Calculated properties

Compound & Symmetry & System & experiment & Method & V/N [Å^3/atom] \\
\hline
ZnAuCuGeS4 & I-4 & - & - & PET-MAD-S 1.6 (machine-learned potential) & 19.8 \\
MgHg4STe4 & I-4m2 & at 6 GPa & - & LDA & 28.7 \\
NbZn2Ag & P4/mmm & - & - & r²SCAN & 15.7 \\
CrV2W & P4mm & - & - & MACE-MPA-0 (machine-learned potential) & 13.7 \\
MgZrO3 (magnesium zirconate) & Imma & - & - & PET-MAD-S 1.6+D3(BJ) (machine-learned potential) & 11.7 \\
Cr2AgScO8 & I-4m2 & - & - & PET-OMat-S (machine-learned potential) & 12.8 \\
YNi4Sn & Cmmm & - & - & HISS & 14.9 \\
Ru3CoY2P4 & C222 & +2% biaxial strain in the (001) plane & - & PET-OMat-S (machine-learned potential) & 15.7 \\
MgTe (magnesium telluride) & F-43m & -1.2% uniaxial strain along [110] & unstrained MgTe (P63mc): volume = 33.00 Å³/atom (diffraction) & MACE-MPA-0 (machine-learned potential) & 34.0 \\
MoW2Ta & C2/m & - & - & SevenNet-l3i5 (machine-learned potential) & 16.5 \\
Au2Ti3 & I4/mmm & - & - & r²SCAN & 17.0 \\
TaH (tantalum monohydride) & Cccm & - & - & r²SCAN & 10.2 \\
GaNiRhSc & F-43m & - & - & LAK & 14.9 \\
Sn2Pb3SeTe4 & I4mm & +1.2% uniaxial strain along [100] & - & HSE06 & 33.0 \\
Bi3Eu2 & Immm & - & - & PBEsol & 31.8 \\
GaCd2LiS4 & I-42m & - & - & PBEsol & 22.2 \\
cubic indium nitride & - & - & InN (P63mc): volume = 15.39 Å³/atom (diffraction) & GFN1-xTB (tight binding) & 17.4 \\
Sn3PbSe4 & Cmmm & - & - & SOGGA11 & 26.3 \\
Ga2ZnSeSTe2 & P1 & - & - & PBEsol+U & 25.7 \\
BaMgC2O6 & R-3 & - & BaMgC2O6 (R32): volume = 12.21 Å³/atom (diffraction) & HSEsol & 11.9 \\
InBiTe3 & P2_1/m & - & - & PBEsol & 34.1 \\
Sn2Si3Ge3 & Pm & - & - & r²SCAN & 24.6 \\
SiSn & Cm & - & - & PET-OMat-S (machine-learned potential) & 27.5 \\
ScGdO2 & R-3m & - & - & SCAN+rVV10 & 17.1 \\